{"compound": "Ti5Ta", "space_group": "P-62m, No. 189", "method": "OFR2", "computed band-gap energy [eV]": 0.00}
{"compound": "AlP", "space_group": "P42/mnm", "expt.": "AlP (F-43m): band gap = 2.5 eV (4 K, excitonic edge of the indirect gap)", "method": "RS-DDH", "computed band-gap energy [eV]": 2.52}
{"compound": "Ag2CuIn", "space_group": "Imm2, No. 44", "method": "HSE12s", "computed band-gap energy [eV]": 0.00}
{"compound": "TiGe2O6", "space_group": "P-31m", "method": "PBEsol+DMFT", "computed band-gap energy [eV]": 3.77}
{"compound": "InSb3Se2Te4", "space_group": "R3m, No. 160", "system": "on the lattice of BiSb3Se2Te4", "method": "HSE06+D3(BJ)", "computed band-gap energy [eV]": 0.53}
{"compound": "InGaAl2Sb2As2", "space_group": "Cm, No. 8", "system": "+3.6% uniaxial strain along [010]", "method": "HSE06", "computed band-gap energy [eV]": 0.95}
{"compound": "InGa4P2As3", "space_group": "R3m, No. 160", "system": "+2.4% biaxial strain in the (0001) plane, other dimensions held", "method": "PBEsol", "computed band-gap energy [eV]": 0.26}
{"compound": "ordered Ba0.25Ca0.75Al2", "space_group": "P3m1, No. 156", "method": "HSE06", "computed band-gap energy [eV]": 0.00}
{"compound": "Mg2Ga", "space_group": "P4/nmm, No. 129", "method": "HSE06", "computed band-gap energy [eV]": 0.00}
{"compound": "CdZn5O6", "space_group": "P31m, No. 157", "method": "HSE06", "computed band-gap energy [eV]": 2.12}
{"compound": "Ag2ZnSiS2Se2", "space_group": "Fmm2", "system": "on the lattice of Ag2ZnGeS2Se2", "method": "HSE06", "computed band-gap energy [eV]": 1.51}
{"compound": "Ga3AlN3P", "space_group": "R3m, No. 160", "system": "+1% biaxial strain in the (0001) plane", "method": "PBEsol", "computed band-gap energy [eV]": 0.28}
{"compound": "ordered Al0.25In0.75S2", "space_group": "Cm, No. 8", "method": "HSE06+D3(BJ)", "computed band-gap energy [eV]": 1.88}
{"compound": "post-perovskite calcium ruthenium trioxide", "expt.": "CaRuO3 (Pnma): band gap = 0 eV (a metal, no gap)", "method": "HSE03", "remark": "doubtful: a missing or small moment may come from starting with too little spin, or none", "computed band-gap energy [eV]": 0.00}
{"compound": "GaAl2Sb3", "space_group": "Immm, No. 71", "method": "HSE06", "computed band-gap energy [eV]": 0.00}
{"compound": "ScInCO", "space_group": "P63mc", "method": "DD-PBE0", "computed band-gap energy [eV]": 1.54}
{"compound": "BeZnCd4Se6", "space_group": "Cm, No. 8", "system": "on the lattice of BeZnCd4S6", "method": "HSE06", "computed band-gap energy [eV]": 2.47}
{"compound": "NbW2C2", "space_group": "R-3m, No. 166", "method": "PBEsol", "computed band-gap energy [eV]": 0.00}
{"compound": "YLa", "space_group": "P-6m2, No. 187", "expt.": "YLa (phase not stated): band gap = 0 eV (a metal, no gap)", "method": "HSE06", "computed band-gap energy [eV]": 0.00}
{"compound": "CsAgSe", "space_group": "P63/mmc, No. 194", "method": "PBEsol", "computed band-gap energy [eV]": 0.25}
{"compound": "Ge5SSeTe3", "space_group": "Cm, No. 8", "method": "HSE06", "computed band-gap energy [eV]": 0.83}
{"compound": "SrCa3S4", "space_group": "Cmmm", "method": "M06", "computed band-gap energy [eV]": 4.35}
{"compound": "Cu2InGaTe4", "space_group": "I-4, No. 82", "expt.": "Cu2InGaTe4 (alloy, I-42d): band gap = 1.27 eV (film, optical absorption)", "method": "TASK", "computed band-gap energy [eV]": 1.56}
{"compound": "TaZrSi4", "space_group": "Cm, No. 8", "method": "rMS-RPBEl", "computed band-gap energy [eV]": 0.00}
{"compound": "InAl3PAs3", "space_group": "Pmm2, No. 25", "system": "-2% uniaxial strain along [010]", "method": "TASK", "computed band-gap energy [eV]": 2.02}
{"compound": "ordered BaMg1.5Zn0.5", "space_group": "R-3m, No. 166", "method": "HSE06", "computed band-gap energy [eV]": 0.00}
{"compound": "CdZn2Te3", "space_group": "P3m1, No. 156", "system": "at 1.5 GPa", "method": "SCAN+rVV10", "computed band-gap energy [eV]": 1.27}
{"compound": "GaGe2Sb", "space_group": "I-42d, No. 122", "system": "at 1.5 GPa", "method": "HSE06", "computed band-gap energy [eV]": 0.45}
{"compound": "ZrCoPtZn", "space_group": "F-43m, No. 216", "system": "on the lattice of ZrCoNiZn", "method": "rSCAN", "computed band-gap energy [eV]": 0.00}
{"compound": "CsBeP", "space_group": "P4/nmm, No. 129", "method": "DD-r2SCANH", "computed band-gap energy [eV]": 1.24}
{"compound": "Hf4IrAu", "space_group": "P4/mmm", "method": "mBEEF", "computed band-gap energy [eV]": 0.00}
{"compound": "Y2CN2O2", "space_group": "P-3m1", "system": "+1.5% biaxial strain in the (0001) plane", "method": "HSE06", "computed band-gap energy [eV]": 5.02}